Simulation summary

GFN1-xTB (tight binding) gives α-Si3N4 (-2.25% biaxial strain in the (0001) plane, other dimensions held) a calculated bandgap of 5.13 eV. Experiment gives unstrained Si3N4 (P31c) an optical gap of 5.6 eV (powder, diffuse reflectance edge).
PBE gives BaSrZr2O6 (Pmm2) (-0.75% biaxial strain in the (001) plane) a calculated bandgap of 3.33 eV.
GW (G₀W₀@PBEsol) predicts that ordered Sc0.5Al0.5N (P4/mmm, tetragonal) (-0.8% biaxial strain in the (100) plane) has a calculated bandgap of 1.67 eV.
PBEsol predicts that Pb5SiC2 (P3m1, trigonal) (+1.5% biaxial strain in the (0001) plane) has a calculated bandgap of 0.00 eV.